{"compound": "ceria (CeO₂)", "system": "temperature: 300", "method": "HSE06", "lattice thermal conductivity in its best direction at 300 K by the Boltzmann equation in HSE06 [W/(m K)]": 13.39, "mean lattice thermal conductivity with one isotope of each element at 300 K by the Boltzmann equation in HSE06 [W/(m K)]": 13.40, "share of the heat-carrying phonons' scattering that is by four-phonon collisions at 300 K by the Boltzmann equation in HSE06 [%]": 5.1, "free path beyond which half of the heat is carried at 300 K by the Boltzmann equation in HSE06 [nm]": 7.3, "lattice thermal conductivity along a at 300 K by the Boltzmann equation in HSE06 [W/(m K)]": 13.39, "lattice thermal conductivity along b at 300 K by the Boltzmann equation in HSE06 [W/(m K)]": 13.39, "experiment": "thermal conductivity = 10.8 W/(m K) (300 K)"}
{"compound": "KNb3O8", "space_group": "P21/c", "system": "temperature: 300", "method": "HSE06", "lattice thermal conductivity in its best direction at 300 K by the Boltzmann equation in HSE06 [W/(m K)]": 3.05, "mean lattice thermal conductivity with one isotope of each element at 300 K by the Boltzmann equation in HSE06 [W/(m K)]": 2.09, "share of the heat-carrying phonons' scattering that is by four-phonon collisions at 300 K by the Boltzmann equation in HSE06 [%]": 9.0, "free path beyond which half of the heat is carried at 300 K by the Boltzmann equation in HSE06 [nm]": 10.1, "lattice thermal conductivity along a at 300 K by the Boltzmann equation in HSE06 [W/(m K)]": 1.94, "lattice thermal conductivity along b at 300 K by the Boltzmann equation in HSE06 [W/(m K)]": 3.05}
{"compound": "ZnPrSbO", "space_group": "P4/nmm", "system": "temperature: 300", "method": "HSE06", "lattice thermal conductivity in its best direction at 300 K by the Boltzmann equation in HSE06 [W/(m K)]": 4.20, "mean lattice thermal conductivity with one isotope of each element at 300 K by the Boltzmann equation in HSE06 [W/(m K)]": 3.44, "share of the heat-carrying phonons' scattering that is by four-phonon collisions at 300 K by the Boltzmann equation in HSE06 [%]": 10.0, "free path beyond which half of the heat is carried at 300 K by the Boltzmann equation in HSE06 [nm]": 11.6, "lattice thermal conductivity along a at 300 K by the Boltzmann equation in HSE06 [W/(m K)]": 4.20, "lattice thermal conductivity along b at 300 K by the Boltzmann equation in HSE06 [W/(m K)]": 4.20}
{"compound": "SrZn2As2", "space_group": "P-3m1", "system": "temperature: 300", "method": "HSE06", "lattice thermal conductivity in its best direction at 300 K by the Boltzmann equation in HSE06 [W/(m K)]": 5.10, "mean lattice thermal conductivity with one isotope of each element at 300 K by the Boltzmann equation in HSE06 [W/(m K)]": 4.55, "share of the heat-carrying phonons' scattering that is by four-phonon collisions at 300 K by the Boltzmann equation in HSE06 [%]": 6.5, "free path beyond which half of the heat is carried at 300 K by the Boltzmann equation in HSE06 [nm]": 40.6, "lattice thermal conductivity along a at 300 K by the Boltzmann equation in HSE06 [W/(m K)]": 5.10, "lattice thermal conductivity along b at 300 K by the Boltzmann equation in HSE06 [W/(m K)]": 5.10}
{"compound": "La₃WO₉B", "space_group": "P6₃", "method": "HSE06", "lattice thermal conductivity in its best direction at 300 K by the Boltzmann equation in HSE06 [W/(m K)]": 1.98}
{"compound": "MgBe2Se3", "space_group": "Cc", "method": "HSE06", "lattice thermal conductivity in its best direction at 300 K by the Boltzmann equation in HSE06 [W/(m K)]": 20.34, "rise in the lattice thermal conductivity in HSE06 at 300 K with one isotope of each element [%]": 10.9}
{"compound": "Zn₂MgS₃", "space_group": "Cmc2₁", "method": "HSE06", "lattice thermal conductivity in its best direction at 300 K by the Boltzmann equation in HSE06 [W/(m K)]": 16.71}
{"compound": "Dy₃TlTe₂", "space_group": "Immm", "system": "temperature: 300", "method": "HSE06", "remark": "without scattering by electrons; metallic, and in good metals electrons carry most of the heat; the lattice part leaves out scattering by electrons, so may be too high", "lattice thermal conductivity in its best direction at 300 K by the Boltzmann equation in HSE06 [W/(m K)]": 14.22, "mean lattice thermal conductivity with one isotope of each element at 300 K by the Boltzmann equation in HSE06 [W/(m K)]": 9.72, "lattice thermal conductivity along a at 300 K by the Boltzmann equation in HSE06 [W/(m K)]": 7.51, "lattice thermal conductivity along b at 300 K by the Boltzmann equation in HSE06 [W/(m K)]": 14.22, "lattice thermal conductivity along c at 300 K by the Boltzmann equation in HSE06 [W/(m K)]": 7.10}